First-principles data

WZn3N4 [Pmn21] by HISS => calculated HISS band gap 4.47 eV, calculated difference between the lowest direct and fundamental band gaps (E_dir − E_g) in HISS 0.16 eV [expt.: band gap = 4.0 eV (powder, diffuse reflectance)]
CrNa2F4 [P21/c] by HSE (remark: the magnetic order is undecided) => maximum local moment m_max 3.11 μ_B, saturation magnetization 0.51 T, ferromagnetic stabilization energy relative to the lowest competing magnetic order 0.0 meV per magnetic atom
Y15Au16In [Fm-3m], no spin by r²SCAN => formation energy per atom -0.90 eV per atom
SrNb6O16 [Amm2] by r²SCAN => net magnetization 0.00 μ_B/atom
CaAs2P [P-1] by r²SCAN+rVV10 => B_0 52 GPa
Ti2HfP [P42/n] by r²SCAN => net magnetization 0.00 μ_B/atom
BaSm2FeTe5 [I4/mcm] by r²SCAN (remark: 4f moments left out) => maximum local moment m_max 3.24 μ_B, saturation magnetization 0.00 T, ferromagnetic stabilization energy relative to the lowest competing magnetic order -15 meV per magnetic atom
CuPtCa(101) slab [Imma] by GGA-PBEsol => surface energy per unit area 1.22 J m⁻²
B2 CoGa [Pm-3m] by r²SCAN => maximum local moment m_max 0.72 μ_B, saturation magnetization 0.00 T, magnitude of the spin polarization at the Fermi level 0.00 %, ferromagnetic stabilization energy relative to the lowest competing magnetic order -38.6 meV per magnetic atom
SnTiO4 [P-421m] by r²SCAN => self-trapping energy of the electron polaron 0.16 eV, self-trapped electron level depth 0.89 eV, self-trapping energy E_ST of an electron polaron on a metal or metalloid atom 0.16 eV
SbSe2 [C2/m] by HSE => calculated smallest direct gap 1.12 eV
zircon-type TmAsO4 by r²SCAN => volume per atom 12.6 A^3/atom